Formula & Symmetry & System & experiment & Functional & Calculated bandgap energy [eV] \\
\hline
AuSbTe2(11-20) surface & R3m & 6.2 Å film & - & DFT (PBE) & 0.00 \\
gold(111) surface & - & 18.8 Å film & bulk Au (Fm-3m): band gap 0 eV (a metal, no gap) & r2SCAN meta-GGA & 0.00 \\
B19 MoIr(001) surface & Pmma & 19.2 Å film & bulk MoIr (Pmma): band gap 0 eV (a metal, no gap) & DFT (PBEsol) & 0.00 \\
TlTaS3(010) surface & Pnma & 5.2 Å film & bulk TlTaS3 (Pnma): optical gap 0.78 eV (at an unstated temperature) & DFT (PBEsol) & 1.13 \\